Calculated properties

1. Ta₄TiAl₃ intermetallic (Fmmm): GGA-PBEsol heat of formation -0.2 eV per atom
2. calcium iron cobalt carbide CaFeCoC₂ (I-4m2): GGA-PBEsol bulk modulus B_0 142 GPa
3. Cu₇Ag intermetallic (Fm-3m), on the lattice of Pd7Ag: PET-OMAD-S (machine-learned potential) bulk modulus B_0 48 GPa
4. Mo3Zn (Pm-3n): PET-OMat-S (machine-learned potential) bulk modulus B_0 205 GPa
5. AuAg₅ intermetallic (C2/m), at 16 GPa: HSE computed energy band gap 0.0 eV
6. La₂Co intermetallic (R-3m), on the lattice of La2Rh: GGA-PBEsol density of electronic states g(E) within roughly 0.2 eV on either side of the Fermi level 1.059 states/eV per atom, mean magnitude of the group velocity on the Fermi surface 3.490 10⁵ m/s
7. barium indium oxide BaIn₂O₄ (R-3m): vdW-DF2 computed energy band gap 0.7 eV [measured: BaIn2O4 (monoclinic, P21/c): band gap 2.8 eV (powder, diffuse reflectance)]
8. titanium vanadium tin sulfide TiV₂SnS₈ (P2/m): rVV10 (remark: without LO-TO splitting) ω_max(Γ) 346 cm-1
9. strontium magnesium copper arsenide Sr₃Mg₂Cu₂As₄ (P-3m1): HSE cell volume per atom 24 Å³ per atom
10. FePtNi4 (C2/m), +3.6% shear strain between [001] and [010]: EAM (force field) strain energy per atom 4.996 meV/atom, σ_shear 3.925 GPa
11. K₃Rb₂AuO₂Te (P-4m2): GGA-PBEsol heat of formation -1.0 eV per atom
12. Nb₁₀PdPt intermetallic (C2/m): HSE heat of formation -0.2 eV per atom